- monoclinic GaZn₂AgO₄ [No. 10]: MACE-MPA-0 (machine-learned potential) lowest zone-centre optic mode frequency (negative when imaginary) -67.37 cm⁻¹
- rhombohedral Ge₂O₃H₂ [No. 148]: r²SCAN+D3(BJ) electron band mass 0.87 mₑ
- CuGaW2O8 [P2], -1.2% uniaxial strain along [001]: PBE calculated band-gap energy 0.68 eV
- orthorhombic ZnMgO₂ [No. 31], -1% biaxial strain parallel to (001): PBE electron band mass 0.26 mₑ
- monoclinic ZnCrSSe [No. 8]: MACE-MPA-0 (machine-learned potential) (remark: not the ground state; doubtful) Debye temperature (elastic) 250.2 K
- trigonal Cu₃Se₂Te [No. 156]: PET-OMAD-S (machine-learned potential) (remark: without LO-TO splitting) highest phonon wavenumber at q = 0 (without LO–TO splitting) 226 cm⁻¹
- zincblende ZnS: GW (G₀W₀@PBE) calculated lowest direct bandgap 3.402 eV [experiment: band gap = 3.6 eV (sphalerite, at Γ)]
- hexagonal HfSrLi₂Ge₂ [No. 189]: PBE lowest zone-centre optic mode frequency (negative when imaginary) 42.94 cm⁻¹
- hexagonal PNbC₂ [No. 186]: r²SCAN mean density of states in a window of roughly ±0.2 eV centred on EF 0.658 states/eV per atom
- rhombohedral Cu₃YS₃ [No. 148]: PBEsol ρ_calc 5.294 g/cm³, mean nearest-neighbour (NN) spacing 2.351 Å, unit cell dimension a 6.583 Å, lattice parameter c 18.84 Å, average S-site bond length (4 nearest neighbors) 2.331 Å [experiment: Cu3YS3 (trigonal, P-3): density = 4.9 g/cm³ (X-ray)]
- ZnGeO₃ ilmenite: PBE electron band mass 0.21 mₑ
- rhombohedral Pb₃SrS₂Se₂ [No. 166]: PBEsol electron band mass 0.18 mₑ
- tetragonal PtCo₃Fe₄ [No. 123], -1% biaxial strain parallel to (100): EAM (force field) strain energy 1.208 meV/atom, half-trace of the in-plane stress tensor (compression negative) -1.667 GPa
- monoclinic Cu₅Co₃ [No. 10]: EAM (force field) Voigt–Reuss–Hill shear modulus 58.62 GPa, Hill-averaged Young's modulus 153.3 GPa, isotropic Poisson ratio (VRH) 0.307, speed of sound (longitudinal, polycrystalline) 4.869 km s⁻¹, transverse acoustic velocity vT in polycrystalline form 2.567 km s⁻¹, Debye temperature (elastic) 378.1 K
- orthorhombic Sn₂SbNbO₆ [No. 25], lattice fixed to that of Pb₂SbNbO₆: r²SCAN mean density of states in a window of roughly ±0.2 eV centred on EF 0.226 states/eV per atom
- cubic TiHf₃N₄ [No. 221], -1.5% biaxial strain parallel to (001): PET-OMAD-S (machine-learned potential) strain energy 10.45 meV/atom, half-trace of the in-plane stress tensor (compression negative) -10.84 GPa
- orthorhombic MgSiN₂ [No. 46], lattice fixed to that of MgGeN₂: PBE mean nearest-neighbour (NN) spacing 1.864 Å, average Si-site bond length (4 nearest neighbors) 1.802 Å
- monoclinic Zr₃HfO₈ [No. 12], [010] axis strained by -4.5%, remaining dimensions unchanged: CHGNet 0.3.0 (machine-learned potential) strain energy 33.72 meV/atom, uniaxial stress (tension positive) -19.05 GPa
- cubic ZrOS [No. 198]: PBE average volume per atom 15.8 Å³/atom [experiment: volume = 15.40 Å³/atom (diffraction)]
- CuGaO2 [R3m]: MACE-MPA-0 (machine-learned potential) enthalpy of formation -1.19 eV atom⁻¹
- tetragonal Ag₂MgSiS₄ [No. 121]: PBEsol energy difference ΔE with respect to the I4̄ ordered configuration 15.87 meV/atom
- 2H-InAs, -0.5% biaxial strain parallel to (0001): HSE06 calculated band-gap energy 0.53 eV [experiment: InAs (wurtzite, P63mc): band gap = 0.48 eV (nanostructure, 10 K, polarized photocurrent spectroscopy)]
- orthorhombic V₂TiZrSi₄ [No. 47]: PBEsol average volume per atom 14.2 Å³/atom
- trigonal Sc₂YN₃ [No. 164]: PW91 compression modulus 180 GPa